DFT results

Formula	Symmetry	System	measured	Functional	Result
I8 Na6 Pd1	No. 225	-	-	DFT-r2SCAN	density 4.00 g/cm³; cohesive energy 2.58 eV/atom
BaCoO3 (barium cobaltate)	No. 166	-	-	DFT-r2SCAN	net magnetic moment 0.20 μB per atom
MoCl3 (molybdenum(III) chloride)	No. 221	-	-	r²SCAN+rVV10	net magnetic moment 0.00 μB per atom
Ba2 Bi1 F1	No. 15	-	-	DFT-r2SCAN	calculated band gap 0.95 eV
Al3 Ru4 W1	No. 229	-	-	DFT-r2SCAN	formation energy -0.62 eV per atom
Ta2WReB6	Amm2	-	-	DFT-PBE	bulk modulus 318 GPa
SiAs2 (silicon diarsenide)	No. 113	-	-	r²SCAN+rVV10	calculated excess of a free layer's least direct gap over its band gap 0.24 eV; depth of a free layer's highest filled level below the vacuum's 5.85 eV; step in the vacuum level across a free layer 0.00 eV; calculated excess of a free layer's band gap over the crystal's 1.00 eV; net moment of a free layer 0 μB per nm²
In1 Lu1 Pt2 Sc1	No. 127	ISPIN = 1	-	DFT-r2SCAN	volume 19.9 Å³ per atom
Ge4 Sb2 Sc1 V6	No. 191	-	-	DFT-r2SCAN	volume 16.1 Å³ per atom
Ni5 O8	No. 166	-	-	PBE+U	formation energy -0.78 eV per atom
tetragonal scheelite bismuth vanadium tetraoxide	-	-	BiVO4 (Pbcn): volume = 13.44 Å³/atom (diffraction)	r²SCAN+U	volume 12.7 Å³ per atom
Mg1 Pd1 Te1	No. 216	-	-	DFT-r2SCAN	net magnetic moment 0.00 μB per atom
Hg1 Te4 Y2	No. 6	-	-	DFT-r2SCAN	density 5.85 g/cm³; energy above competing phases 85 meV/atom; cohesive energy 3.73 eV/atom
Re1 Ta4 Te2 W1	No. 99	-	-	r²SCAN+rVV10	formation energy -0.21 eV per atom
Ba3 Cl4 Cs2 Ge1	No. 139	-	-	HSEsol	volume 37.1 Å³ per atom
B6 O13 Zn4	No. 217	-	band gap = 5.71 eV (UV cutoff edge in transmission)	G0W0 from r²SCAN	least direct gap by G0W0 from r2SCAN 6.79 eV; excess of the least direct gap over the band gap by G0W0 from r2SCAN 0.19 eV
brannerite-type thorium titanate	-	-	-	DFT-PBEsol	calculated least direct gap 3.27 eV
CeSi2 (cerium disilicide)	No. 141	-	density = 5.4 g/cm³ (X-ray)	DFT-PBE	density 5.47 g/cm³; energy above competing phases -55 meV/atom; cohesive energy 5.15 eV/atom; states at Fermi level 1.65 per eV per atom
Fe4 Mg1 Ta1	No. 216	-	-	DFT-r2SCAN	largest atomic moment 2.29 μB; magnetisation 1.04 T; size of the spin polarisation at Fermi level 49 %
Cr2Si2O7	C2/m	double counting: following, kelvin: 600	-	PBEsol+DMFT at 600 K	magnetic ions' share of the states at the poorer edge of the gap by DMFT, taken as 0 if there is no gap or a wide band sets it 80 %; mean lasting moment of the Cr atoms by DMFT 3.0 μB
Ga5 Mn2	No. 127	-	saturation moment per atom = 0.3871 μB (magnetisation measurement)	DFT-PBE	net magnetic moment 0.63 μB per atom
Mn1 P1 Sc1	No. 62	-	-	DFT-r2SCAN	largest atomic moment 3.23 μB; magnetisation 0.76 T; size of the spin polarisation at Fermi level 87 %; lead of parallel spins over the best other order 17 meV per magnetic atom
Ce1 N6 W2 Y1	No. 8	-	-	DFT-r2SCAN	formation energy -1.18 eV per atom
hexagonal Y2Ni17	-	-	-	DFT-r2SCAN	formation energy -0.17 eV per atom